Calculations on tetragonal Al1 Be1 Ga1 Ge1 N4 [I4̄] with r2SCAN, Reuss's bound at 300 K yield a r2SCAN Reuss-averaged bulk modulus at 300 K of 198.4 GPa.
Calculations on orthorhombic sodium wolframate [Cmcm] with r²SCAN yield a Wulff-averaged surface energy of 0.31 J/m², a percentage area of the main crystallographic form in the equilibrium habit of 33 %, an ECS flatness of 1.07, an elongation of the equilibrium morphology of 1.21, an ECS sphericity of 0.88 and a formation energy of a 5 nm nanoparticle of -2.255 eV per atom.
Calculations on FeNbO4 [I41md] (elements: metals) with r2SCAN+U yield a minimum anti-site pair energy of 0.04 eV.
Calculations on tetragonal barium copper sulfide fluoride [P4/nmm] with HSE06 yield a calculated minimum direct band gap of 2.83 eV, a calculated energy gap including spin-orbit interaction of 2.83 eV, a D_calc of 5.45 g/cm^3 and a decomposition energy (negative if stable) of -8 meV atom⁻¹. Measurements on it find an optical gap of 3.2 eV (at about 300 K) and a band gap of 3.2 eV (298 K, bulk sample, undoped).
Calculations on orthorhombic Cu1 Ni1 O4 V1 [Imma] with HSE06 yield a calculated minimum direct band gap of 1.75 eV.
Calculations on cubic B1 Bi1 In1 Pd6 [F4̄3m] with PBEsol yield a bulk modulus of 159 GPa.
With r2SCAN+U, we obtain for rhombohedral barium cerium oxide [R3̄c] a ΔH_f of -3.51 eV per atom. In the lab, BaCeO3 (Pnma) shows a formation enthalpy of -1686.5 kJ/mol (298.15 K, calorimetry).
With r²SCAN, we obtain for Ag2InAlO4 [P-3m1] a magnetic moment per atom of 0.00 μ_B/atom.
With r2SCAN+rVV10, we obtain for MgZn2TeSe2 [I-4m2] a calculated band gap of 1.81 eV.
With r2SCAN+rVV10, we obtain for hexagonal As1 Mo3 Te3 [P6₃/m] a V/N of 22.2 Å³/atom.
Calculations on tetragonal As2 Cs1 Cu1 Ni12 Zn9 [P4/mmm] with PBEsol yield a shear modulus of 48 GPa and a Young's modulus of 123 GPa.
Calculations on KBeB3O6 [C2221] with HSE06 yield a calculated band gap of 6.94 eV.